[LDA] ScGe₂SbTe₅ (P3m1, #156) (remark: doubtful: the gap is so narrow that the bands may be inverted): hole effective mass mh* harmonically averaged over directions = 0.075 m_0
[GW (G0W0@PBE)] C40 CrSi2 (P6222): calculated band gap = 0.43 eV; vs lab value: band gap = 0.34 eV (300 K, bulk sample)
[LDA] Li₆PAs (P6̄m2, #187) (remark: doubtful: it includes the strain energy of another functional's geometry): ΔHf = -0.75 eV atom⁻¹
[HSE06@PBE] InGa₂N₃ (Imm2, #44): calculated band gap = 1.62 eV
[PET-OMat-S (machine-learned potential)] W₂MoO₉ (Cmmm, #65), +4.5% biaxial strain in the (001) plane, other dimensions held: strain energy = 76.67 meV per atom, average in-plane normal stress (+ tensile, − compressive) = 16.02 GPa
[r2SCAN] W3SnS7Se (P3m1) (remark: doubtful: it includes the strain energy of another functional's geometry): ΔHf = -0.60 eV atom⁻¹
[PBEsol] PbSb2O6-type SrSb₂O₆ (P3̄1m, #162), -3% uniaxial strain along [0001]: mean atomic volume = 14.3 Å³/atom; vs lab value: unstrained SrSb2O6 (P-31m): volume = 14.35 Å³/atom (294 K, diffraction)
[PET-OMat-S (machine-learned potential)] IrPtGeSi (Pm), +1% biaxial strain in the (010) plane: mean atomic volume = 15.7 Å³/atom
[B3LYP] GeHfO₃ (Pm3̄m, #221), on the lattice of GeTiO3: calculated smallest direct gap = 3.396 eV
[AM05] TaW₂N₃ (P6̄m2, #187): calculated band gap = 0.00 eV
[PET-OMat-S (machine-learned potential)] CaCu₂S₂ (I4/mmm, #139): C11 = 143.9 GPa, C12 = 37.03 GPa, C13 = 49.68 GPa, C33 = 135.7 GPa, C44 = -1.90 GPa
[ADP (force field)] hcp Cu (P6₃/mmc, #194), +1.2% biaxial strain in the (11-20) plane: lowest Γ-point phonon frequency excluding acoustic modes (imaginary reported as negative) = 102.6 cm^-1
[WC] rock-salt GaN (remark: doubtful: it includes the strain energy of another functional's geometry): ΔE relative to the WZ phase = 440.5 meV per atom
[LDA] CoCu (P6₃/mmc, #194), +1.5% biaxial strain in the (0001) plane: D(E) averaged from about 0.2 eV below to about 0.2 eV above EF = 0.987 states/eV per atom, average Fermi velocity = 3.203 10⁵ m/s, spin polarization around the Fermi energy = -67.55 %, largest local spin magnetic moment μ_spin = 1.597 Bohr magnetons
[SevenNet-l3i5 (machine-learned potential)] BaCuRuAs₂ (I4̄m2, #119): mean atomic volume = 21.1 Å³/atom
[HSE06] HfVN₂ (P4/mmm, #123), spins ferromagnetic: calculated band gap = 0.00 eV